| crystal | space group | case | method | remark | result | expt. |
|---|---|---|---|---|---|---|
| orthorhombic distrontium silicide | - | +1.5% equibiaxial strain in (010), other strain components zero | PET-MAD-S 1.6 (machine-learned potential) | - | energy relative to the unstrained cell 3.333 meV/atom; mean in-plane stress, positive in tension 1.032 GPa | - |
| ordered GaTe0.125Se0.875 | P3m1, trigonal | - | optB88-vdW | doubtful: it includes the strain energy of another functional's geometry | energy of formation -0.5 eV/atom | - |
| Cu5Ge2 | R-3m, rhombohedral | - | PBEsol | - | lattice constant a 4.052 Å; lattice constant c 19.71 Å; density 8.232 g/cm³; mean distance to the nearest neighbour 2.435 Å | - |
| Li2NiCo3O8 | R3m, rhombohedral | at 6 GPa | MACE-MPA-0 (machine-learned potential) | - | volume 9 Å³/atom | - |
| TaVC2 | P4/mmm, tetragonal | - | PBEsol | - | volume 10 Å³/atom | - |
| Au (gold) | Fm-3m, cubic | - | PBEsol | - | density of states within about 0.2 eV of the Fermi level 0.284 states/eV per atom; mean Fermi velocity 13.36 10⁵ m/s; Drude plasma energy (mean over directions) 8.939 eV; resistivity times mean free path, ρλ (mean over directions) 8.354 10⁻¹⁶ Ω m² | plasma energy = 9.03 eV (Drude fit by eye to infrared optical constants) |
| Cs2MnS2 | Ibam, orthorhombic | - | MACE-MPA-0 (machine-learned potential) | - | volume 34 Å³/atom | volume = 33.54 Å³/atom (diffraction) |
| ScInGa2O6 | P-3m1 | - | PBE | - | volume 12 Å³/atom | - |
| hexagonal-diamond germanium | - | - | PET-MAD-S 1.6 (machine-learned potential) | - | lowest optical phonon at the zone centre (negative if imaginary) 61.03 cm⁻¹ | - |
| Ir2B3C | Pmn2_1, orthorhombic | - | PW91 | doubtful: it includes the strain energy of another functional's geometry | energy of formation 0.1 eV/atom | - |
| Bi2FeAlO6 | R3, rhombohedral | biaxially strained by -0.75% in the (0001) plane | PBE | - | theoretical band gap 0.9 eV | - |
| ordered Hf0.75Ti0.25O2 | P-43m, cubic | - | LDA | - | energy of formation -3.8 eV/atom | - |
| ordered Ba0.5Sr0.5TiO3 | P4/mmm, tetragonal | biaxially strained by -0.5% in the (110) plane | r2SCAN | - | theoretical band gap 2.2 eV | Ba0.5Sr0.5TiO3 (alloy, Pm-3m): optical gap = 3.2 eV (film, spin-coated at 8000 rpm on Si(100), annealed 850 C, reflectance Tauc plot) |
| MnP-type NiSi | Pnma | +0.5% uniaxial strain along [010] | PBE | - | density of states within about 0.2 eV of the Fermi level 0.246 states/eV per atom | - |
| Sn2CGe | R3m, rhombohedral | - | PBEsol | - | volume 22 Å³/atom | - |
| CTiO4 | I4_1/amd, tetragonal | - | PBEsol | - | mean electron mass 5.14 m_e | - |
| Al2Cu | P4/mmm, tetragonal | - | PBEsol | doubtful | mean Fermi velocity 10.18 10⁵ m/s | - |
| ordered Ge0.25Si0.75O2 | C2/m, monoclinic | biaxially strained by +1% in the (100) plane | GLLB-SC | - | theoretical smallest direct gap 6.187 eV | - |
| In3GaAl2Sb6 | Cm, monoclinic | biaxially strained by +0.8% in the (100) plane | PBEsol | - | energy relative to the unstrained cell 1.143 meV/atom; mean in-plane stress, positive in tension 0.730 GPa | - |
| Zr3Fe4Sb2 | P-62m, hexagonal | at 1.5 GPa | PET-OMAD-S (machine-learned potential) | - | volume 16 Å³/atom | - |
| CaMnSSe | Cm, monoclinic | uniaxial strain ∥ [100]: +1.6% | AM05 | - | largest spin moment on one atom 4.247 μB | - |
| YReOs2Si2 | Cmmm, orthorhombic | - | PBE | - | theoretical band gap 0.0 eV | - |
| Zr2Ta3C2N3 | I4mm, tetragonal | - | MACE-MPA-0 (machine-learned potential) | - | elastic constant C44 59.54 GPa; Poisson's ratio (Hill average) 0.340; longitudinal speed of sound in a polycrystal 6.356 km/s; transverse speed of sound in a polycrystal 3.129 km/s; elastic Debye temperature 462.8 K | - |
| ZrMo2N3 | P6322 | -1.2% biaxial strain in the (11-20) plane | LDA | - | density of states within about 0.4 eV of the Fermi level 0.401 states/eV per atom; energy relative to the unstrained cell 5.955 meV/atom; mean in-plane stress, positive in tension -7.583 GPa | - |
| CSi3 | P-4m2, tetragonal | - | r2SCAN | doubtful: it includes the strain energy of another functional's geometry | energy of formation 0.2 eV/atom | - |
| WCrO6 | P4/mmm, tetragonal | biaxially strained by -3% in the (001) plane | MACE-MPA-0 (machine-learned potential) | - | energy relative to the unstrained cell 31.56 meV/atom; mean in-plane stress, positive in tension -14.40 GPa | - |
| Ni | Fm-3m | - | PBE | doubtful | bulk modulus 202 GPa | bulk modulus = 186 GPa (300 K) |
| Li3Mg | Fm-3m, cubic | - | PBE+D4 | - | elastic constant C44 16.45 GPa; Poisson's ratio (Hill average) 0.342 | - |
| YSc4InN6 | Amm2, orthorhombic | biaxially strained by -2.4% in the (001) plane | r2SCAN | - | lattice constant a 4.505 Å; lattice constant b 11.05 Å; lattice constant c 6.752 Å; density 4.618 g/cm³; mean distance to the nearest neighbour 2.153 Å; shortest distance from In to its first shell of neighbours 2.223 Å | - |
| MoVS2Se2 | P-6m2, hexagonal | - | r2SCAN | - | density of states within about 0.2 eV of the Fermi level 0.274 states/eV per atom; spin polarisation near the Fermi level -45.36 %; largest spin moment on one atom 0.972 μB | - |
| WGe2SiO8 | P3m1, trigonal | - | LDA | - | theoretical band gap 0.0 eV | - |
| ordered Hf0.25Ti0.75Se2 | Cm, monoclinic | - | GFN1-xTB (tight binding) | - | volume 23 Å³/atom | - |